Simulation summary

1. AlIn3N4(11-20) surface (space group P3m1, no. 156), 8.6 Å film: DFT-PBE ionization potential (IP) 5.37 eV
2. Ge2SSe(0 1 0) surface (space group Cm, no. 8), 9.6 Å film: HSEsol ionization potential (IP) 4.98 eV; vs measured: Ge2SSe (alloy, Pnma): ionisation energy 5.6 eV (XPS)
3. Mg3Zn2O5 (space group C2/m), (100) surface, 8.7 Å film: DFT-PBE ionization potential (IP) 4.25 eV
4. Bi3SbTe6, neutral Te-site vacancy (V_Te) (site 1 of 6) in a sheet, 20-atom cell: DFT (LDA) (remark: doubtful) ionization potential (IP) 5.03 eV
5. InTe, freestanding sheet: DFT (LDA) ionization potential (IP) 5.67 eV
6. cubic CdSe(1 1 0) surface (space group F-43m, no. 216), 6.6 Å film: DFT-PBE ionization potential (IP) 5.64 eV; vs measured: CdSe (phase not stated): ionisation energy 6.62 eV (single crystal, (110) face, 1x1 surface)
7. mohite (SnCu2S3), (0 1 0)-oriented surface, 17.2 Å film: r2SCAN+rVV10 ionization potential (IP) 5.10 eV; vs measured: SnCu2S3 (Cc): ionisation energy 5.18 eV (powder, photoemission yield spectroscopy)
8. ZnCuO2(1 1 0) surface (space group Pmma, no. 51), 7.9 Å film: DFT-PBEsol ionization potential (IP) 4.76 eV
9. Pb4S2SeTe(11-20) surface (space group R3m, no. 160), 4.4 Å film: DFT-r2SCAN ionization potential (IP) 5.03 eV
10. tetragonal SiS2(1 1 0) surface (space group I-42d, no. 122), 14.0 Å film: HSE06@PBE ionization potential (IP) 7.54 eV
11. ZnTe(1 1 0) surface, 15.0 Å film: DFT-PBEsol ionization potential (IP) 5.13 eV; vs measured: ionisation energy 5.76 eV ((110) face)
12. Sn3SeTe2(11-20) surface (space group P-3m1, no. 164), 8.7 Å film: DFT-PBEsol ionization potential (IP) 4.50 eV
13. Sc2YN3(1 1 0) surface (space group I4/mmm, no. 139), 4.6 Å film: DFT-PBE ionization potential (IP) 2.88 eV
14. CuPt-ordered InGaAs2 (space group R3m), (11-20) surface, 6.2 Å film: DFT-PBE ionization potential (IP) 4.82 eV
15. AlInN2(11-20) surface (space group P3m1, no. 156), 6.6 Å film: HSE06@PBE ionization potential (IP) 6.21 eV
16. SnGeS2 (space group Pmc21, no. 26), freestanding sheet, 4 layers: PBE0@PBE (remark: doubtful) ionization potential (IP) 5.48 eV